Simulation summary

formula	symmetry	system	method	remark	result	experiment
rhombohedral NiPd(10$\bar{1}$0)	R$\bar{3}$m	5.4-Å-thick slab	MACE-MPA-0 (machine-learned potential)	-	surface energy 1.65 J/m2	-
rhombohedral KS$_2$Y(11$\bar{2}$0)	R$\bar{3}$m	4.1-Å-thick slab	r2SCAN+D3(BJ)	-	theoretical band gap 3.56 eV	KS2Y (R-3m): band gap = 4.01 eV (doped, band edge in photoluminescence excitation)
trigonal ordered CdS$_{0.5}$Se$_{0.5}$	P3m1	neutral Cd interstitial, pure-element reservoirs, 36-atom supercell	PET-MAD-S 1.6 (machine-learned potential)	-	formation energy 1.80 eV	-
Bi2Cl5F	I4/mmm	-	GGA-PBEsol	-	formation energy -1.17 eV/atom	-
monoclinic ordered Bi$_2$S$_{1.5}$Te$_{1.5}$	C2/m	-	PBE+D3(BJ)	-	volume 30.3 Å³/atom	-
rhombohedral Mn$_3$O$_8$V	R$\bar{3}$m	sheet, N = 2 layers	PBE+D3(BJ)	-	work function 6.61 eV	-
trigonal Al$_2$Ga$_3$N$_6$Sc	P31m	-	GGA-PBE	-	theoretical widest gap near the Fermi level 2.604 eV; theoretical gap between filled and empty levels 2.604 eV	-
monoclinic ordered NbPSe$_{0.25}$S$_{0.75}$	C2	-	GGA-PBEsol	-	density 5.757 g/cm³; mean distance to the nearest neighbour 2.461 Å; lattice constant a 5.828 Å; lattice constant b 12.00 Å; lattice constant c 5.825 Å; β of the conventional cell 108.3 °	-
wurtzite CdSe(10$\bar{1}$0)	-	11.4-Å-thick slab	GGA-PBE	-	electron affinity 4.57 eV	CdSe (hexagonal, P63mc): electron affinity = 4.95 eV
trigonal ordered Hf$_{0.6}$Zr$_{0.4}$Se$_2$	P$\bar{3}$m1	-	PBE+D3(BJ)	-	lattice constant a 3.728 Å; lattice constant c 30.32 Å	-
Tl5RbCl5Br	Pmmm	-	GGA-PBE	-	lattice constant a 4.657 Å; lattice constant b 6.637 Å; lattice constant c 13.99 Å	-
tetragonal FeNi$_6$Pt	P4/mmm	-	GGA-PBEsol	-	formation energy -0.06 eV/atom	-
TiSi	Cmmm	(010) surface, 8.4 Å film	r2SCAN+rVV10	-	work function 3.61 eV	-
α-NiS	-	-	r²SCAN	-	density of states within about 0.4 eV of the Fermi level 0.703 states/eV per atom	-
rhombohedral MoS$_2$	-	sheet, N = 2 layers	r2SCAN+D3(BJ)-ATM	doubtful	ionization energy 5.65 eV	MoS2 (2H monolayer, P63/mmc): ionisation energy = 6.02 eV (monolayer, UPS)
tetragonal As$_2$Au$_2$Sr	P4/nmm	-	GGA-PBE	-	density of states within about 0.2 eV of the Fermi level 0.369 states/eV per atom	-
TiVWN3	Amm2	(010) surface, 4.3 Å film	GGA-PBE	-	density of states within about 0.2 eV of the Fermi level 0.693 states/eV per atom	-
tetragonal ordered Zr$_{0.5}$Ti$_{0.5}$N(110)	P4/mmm	4.5-Å-thick slab	GGA-PBE	-	work function 2.54 eV	-
Au2WS4	P-42m	sheet, 2 layers	GGA-PBE	-	electron affinity 4.04 eV	-
CdI2-type HfSe$_2$	-	sheet, 1 monolayer	HSE06@PBE	-	ionization energy 5.91 eV	-
orthorhombic Au$_3$Bi(100)	Pmmn	11.6-Å-thick slab	GGA-PBE	doubtful	shortest distance between two atoms 2.842 Å	-
ordered Sn$_{0.5}$Si$_{0.5}$O$_2$	-	(010) film, ~10 Å thick ({110} of the parent tetragonal lattice), outermost O replaced by S	r2SCAN+D3(BJ)-ATM	-	work function 5.63 eV	-
LiGaO2	Pna21	(100) surface, 5.4 Å film	GGA-PBEsol	-	ionization energy 5.96 eV	-
ZrTiGe2Si2	F222	-	r²SCAN	-	volume 16.2 Å³/atom	-